First-principles data

r2SCAN+U+rVV10 run on CrO(OH) (#36) finished: ΔE_f = -1.91 eV per atom; vs experiment: Cr2O3(H2O) (phase not stated): formation enthalpy = -358 kcal/mol (298 K)
DFT (PBE) run on Th-Sn compound Th₂Sn (#140) finished: ΔE_f = -0.44 eV per atom
DFT (r2SCAN) run on orthorhombic MgGeN2 (Pna21) finished: crystallographic density D_x = 4.39 g/cm^3, energy above the convex hull of competing phases = -251 meV/atom; vs experiment: density = 4.41 g/cm³ (X-ray density, X-ray powder diffraction)
DFT (PBE) run on C15 LaRh₂ finished: volume per atom = 19.0 Å³ per atom; vs experiment: volume = 18.63 Å³/atom (diffraction)
r2SCAN+rVV10 run on magnesium zinc oxide (Mg₁₄ZnO₁₅) (#87) finished: crystallographic density D_x = 3.86 g/cm^3, energy above the convex hull of competing phases = 4 meV/atom, cohesive energy of the solid = 5.26 eV per atom
DFT (r2SCAN) run on Na₄Ru(NO₂)₆·H₂O (#15) finished: net spin moment = 0.00 μB/atom
DFT (r2SCAN) run on scandium copper germanide (Sc₃Cu₄Ge₄) (#71), (110) face finished: adsorption energy of intact NH₃ (r²SCAN) = -1.22 eV
an independent-particle absorption spectrum with spin-orbit coupling (PBE, with HSE06's shift) run on KSiBO₄ (#159), gap: HSE06, wavelength: 193, thickness: 500 finished: computed absorption onset offset E_onset − E_g including SOC = 1.56 eV, difference in optical absorption threshold between polarizations including spin-orbit interaction = 0.01 eV, optical absorption coefficient at 193 nm including spin-orbit coupling = 0.00 per μm, upper limit of solar power conversion efficiency (PCE) for a 500 nm film with SOC included = 0.0 %, real part of the complex refractive index at 193 nm including spin-orbit effects = 1.73, Δn (193 nm, with SOC) = 0.001
DFT (r2SCAN) run on β-Li₃PO₄ finished: crystallographic density D_x = 2.51 g/cm^3, energy above the convex hull of competing phases = -151 meV/atom, cohesive energy of the solid = 5.02 eV per atom; vs experiment: density = 2.46 g/cm³ (lithiophosphate, measured specific gravity)
DFT (r2SCAN) run on Cs-Pd-Pt compound Cs₂Pd₂Pt (#166) finished: crystallographic density D_x = 5.44 g/cm^3, cohesive energy of the solid = 3.18 eV per atom
VASP (PBEsol) run on ZnTe:P ([P] = 10^20.2 cm⁻³, growth temperature 400 °C, anion share 0.3) (remark: an upper limit) finished: common logarithm of the compensating charge per cubic centimetre = 12
DFT (r2SCAN) run on Eu-Pd-In compound Eu₂Pd₂In (#15) finished: net spin moment = 2.83 μB/atom
Our DFT code (r2SCAN) run on GaAs on Ga3InAs4 at +1% strain, cation first (remark: positive if it keeps its carrier in the second material) finished: CBO = 0.138 eV
DFT (r2SCAN) run on cesium zinc oxide (Cs₂ZnO₂) (#72) finished: crystallographic density D_x = 5.32 g/cm^3, cohesive energy of the solid = 3.10 eV per atom
RPBE run on Pd-Al compound PdAl₁₂ (#65), compare: mixture finished: GGA-RPBE energy gap = 0.00 eV
r2SCAN+rVV10 run on CaPb(OH)₄ (#10) finished: crystallographic density D_x = 4.57 g/cm^3, energy above the convex hull of competing phases = 39 meV/atom, cohesive energy of the solid = 4.15 eV per atom